According to r2SCAN+rVV10 shifted to the HSE06 gap, C24H12I4N2 in P-1 has a refractive index n at 29° from [100] (λ = 589 nm) of 1.73, a refractive index n at 38° from [010] (λ = 589 nm) of 2.35 and a n(589 nm) at 38° from c of 2.98.

According to r2SCAN+U shifted to the HSE06 gap, CaFe2O4 in Pmmn has a refractive index at 589 nm for light polarized along a of 2.15, a refractive index along the b axis at 589 nm of 2.01 and a n (E ∥ c, λ = 589 nm) of 2.16.

At the r2SCAN+U shifted to the HSE06 gap level, orthorhombic Li$_2$NiBr$_4$ in Cmmm, #65 shows a refractive index at 589 nm for light polarized along a of 1.92, a refractive index along the b axis at 589 nm of 1.95 and a n (E ∥ c, λ = 589 nm) of 1.97.

At the r2SCAN+rVV10 shifted to the HSE06 gap level, C32H22CuN8O4S4 in P1 shows a RI (589 nm, ⊥ bc plane) of 1.76, a refractive index at 589 nm nearly normal to the ab plane of 2.12 and a refractive index n at 8° from [010] (λ = 589 nm) of 2.29.

At the r2SCAN+rVV10 shifted to the HSE06 gap level, orthorhombic Ba$_2$OS in Cmc2$_1$, #36 shows a refractive index at 589 nm for light polarized along a of 2.07, a refractive index along the b axis at 589 nm of 2.09 and a n (E ∥ c, λ = 589 nm) of 2.05.

According to r2SCAN+U shifted to the HSE06 gap, monoclinic NaMnBO$_3$ in C2/c, #15 has a n(589 nm) at 48° from c of 1.70, a refractive index along the b axis at 589 nm of 1.73 and a refractive index n at 37° from [100] (λ = 589 nm) of 1.75.

At the r2SCAN+rVV10 shifted to the HSE06 gap level, Cs4NaCuO2Se in P4/mmm shows an ordinary refractive index at 589 nm of 1.93 and a n (E ∥ c, λ = 589 nm) of 1.94.

At the r2SCAN shifted to the HSE06 gap level, tetragonal aluminum arsenate in I$\bar{4}$, #82 shows an ordinary refractive index at 589 nm of 1.53 and a n (E ∥ c, λ = 589 nm) of 1.52. As measured, AlAsO4 (alarsite, P3121) has a refractive index of 1.596 (at 589 nm, in the basal plane). As measured, AlAsO4 (alloy, P42/mnm) has a refractive index of 1.95 (at 589 nm, along c).